- rutile TiO2 in P42/mnm, -2.4% uniaxial strain along [001]: DFT-r2SCAN lowest optical phonon at the zone centre (negative if imaginary) 106.7 cm⁻¹, mean electronic relative permittivity 6.872, long-wavelength refractive index (mean over directions) 2.621; vs experiment: unstrained TiO2 (P42/mnm): electronic permittivity 6.34 (average over crystal directions); unstrained TiO2 (rutile, P42/mnm): refractive index 2.903 (at 589 nm, higher of two principal indices)
- monoclinic ScAlO3 in C2/m: MACE-MPA-0 (machine-learned potential) lowest optical phonon at the zone centre (negative if imaginary) 102.3 cm⁻¹
- monoclinic AlB5N3P3 in Cm: PET-OMAD-S+D3(BJ) (machine-learned potential) lowest optical phonon at the zone centre (negative if imaginary) 59.03 cm⁻¹
- tetragonal ordered AlAs0.5P0.5 in P-4m2, -1.5% uniaxial strain along [110], other dimensions held: DFT-PBE lowest optical phonon at the zone centre (negative if imaginary) 117.7 cm⁻¹, mean electronic relative permittivity 8.748
- tetragonal ordered Ge0.25Si0.75 in P-4m2, -3% biaxial strain in the (100) plane: GFN1-xTB (tight binding) lowest optical phonon at the zone centre (negative if imaginary) 87.19 cm⁻¹
- orthorhombic In2ScN3 in Cmc21: PET-OMAD-S+D3(BJ) (machine-learned potential) lowest optical phonon at the zone centre (negative if imaginary) 90.49 cm⁻¹
- tetragonal Ta2VO6 in P-421m: PET-OMat-S (machine-learned potential) lowest optical phonon at the zone centre (negative if imaginary) 74.99 cm⁻¹
- tetragonal ordered Sn0.75Ge0.25 in P-4m2, -2.4% biaxial strain in the (001) plane, other dimensions held: DFT-PBE lowest optical phonon at the zone centre (negative if imaginary) 36.92 cm⁻¹